{"compound": "Ge2HfO8Zr", "space_group": "I-4", "method": "MACE-MPA-0+D3(BJ) (machine-learned potential)", "bulk modulus [GPa]": 220}
{"compound": "AuCu3-type In3Y", "space_group": "Pm-3m", "method": "PW91", "bulk modulus [GPa]": 54}
{"compound": "Co2P", "space_group": "Fm-3m", "method": "optB86b-vdW", "bulk modulus [GPa]": 232}
{"compound": "AuCuIn4Sn4", "space_group": "C2", "method": "PET-OMat-S (machine-learned potential)", "bulk modulus [GPa]": 48}
{"compound": "Al2Na2PbSi", "space_group": "P4mm", "method": "PET-OMat-S (machine-learned potential)", "bulk modulus [GPa]": 31}
{"compound": "SrAgFeO3", "space_group": "P2/m", "method": "SevenNet-0 (machine-learned potential)", "bulk modulus [GPa]": 63}
{"compound": "As2S4Sn", "space_group": "Pnma", "method": "PET-MAD-S 1.6 (machine-learned potential)", "bulk modulus [GPa]": 16}
{"compound": "MoNbS2Se2", "space_group": "R3m", "method": "GFN1-xTB (tight binding)", "bulk modulus [GPa]": 52}
{"compound": "Al2GaIn3N6", "space_group": "P3m1", "method": "PET-OMat-S (machine-learned potential)", "bulk modulus [GPa]": 144}
{"compound": "GeO8Si2Sn", "space_group": "Imm2", "method": "PBEsol", "bulk modulus [GPa]": 237}
{"compound": "face-centered cubic Ag", "method": "GFN1-xTB (tight binding)", "bulk modulus [GPa]": 113, "expt.": "bulk modulus = 101 GPa"}
{"compound": "BaCaO6Zr2", "space_group": "Fm-3m", "method": "MACE-MPA-0 (machine-learned potential)", "bulk modulus [GPa]": 156}
{"compound": "Mg3PAs", "space_group": "Pmm2", "method": "r²SCAN", "bulk modulus [GPa]": 54}
{"compound": "Pb3Si", "space_group": "P-4m2", "method": "PBEsol", "bulk modulus [GPa]": 37}
{"compound": "D022 TiAl3", "space_group": "I4/mmm", "method": "PET-MAD-S 1.6 (machine-learned potential)", "bulk modulus [GPa]": 98, "expt.": "bulk modulus = 97 GPa (ultrasonic pulse echo)"}
{"compound": "MgHf2Zr", "space_group": "Pmm2", "method": "SevenNet-0 (machine-learned potential)", "bulk modulus [GPa]": 81}
{"compound": "AlN6Sc5", "space_group": "R3", "method": "MACE-MPA-0 (machine-learned potential)", "remark": "doubtful", "bulk modulus [GPa]": 160}
{"compound": "AsNa", "space_group": "P2_12_12_1", "method": "PET-OMat-S (machine-learned potential)", "bulk modulus [GPa]": 22}
{"compound": "HfNiSi4", "space_group": "R-3m", "method": "MACE-MPA-0 (machine-learned potential)", "bulk modulus [GPa]": 110}
{"compound": "CrSi2", "space_group": "I4/mmm", "method": "MACE-MPA-0 (machine-learned potential)", "bulk modulus [GPa]": 208, "expt.": "CrSi2 (P6222): bulk modulus = 172 GPa (single crystal)"}
{"compound": "Ge9Pb", "space_group": "Imm2", "method": "PET-OMat-S (machine-learned potential)", "bulk modulus [GPa]": 50}
{"compound": "Cd2HgS2Se", "space_group": "P3m1", "method": "PET-OMAD-S (machine-learned potential)", "bulk modulus [GPa]": 56}
{"compound": "CdGa2S4", "space_group": "Fd-3m", "method": "PBEsol", "bulk modulus [GPa]": 82}
{"compound": "HfTa2Nb2N5", "space_group": "R-3m", "method": "PET-OMat-S (machine-learned potential)", "bulk modulus [GPa]": 282}
{"compound": "rocksalt InN", "space_group": "Fm-3m", "method": "PBE+D3(BJ)", "bulk modulus [GPa]": 171, "expt.": "bulk modulus = 163 GPa (rock-salt, high-pressure phase, zero-pressure value, energy-dispersive XRD)"}
{"compound": "Cd2SeTe", "space_group": "P3m1", "method": "PBE", "bulk modulus [GPa]": 39}
{"compound": "ScAl3N4", "space_group": "Pm-3m", "method": "PBEsol", "bulk modulus [GPa]": 242}
{"compound": "Pt3CoGeSi3", "space_group": "Pm", "method": "PET-OMat-S (machine-learned potential)", "bulk modulus [GPa]": 168}
{"compound": "Mg3SSeTe", "space_group": "P3m1", "method": "PW91", "bulk modulus [GPa]": 42}
{"compound": "CsScMo2O8", "space_group": "P-3m1", "method": "r²SCAN", "bulk modulus [GPa]": 30}
{"compound": "Fe4Co3", "space_group": "R3", "method": "MEAM (force field)", "bulk modulus [GPa]": 207}
{"compound": "zincblende AsGa", "method": "PBE+D3", "bulk modulus [GPa]": 65, "expt.": "bulk modulus = 74.8 GPa (zincblende)"}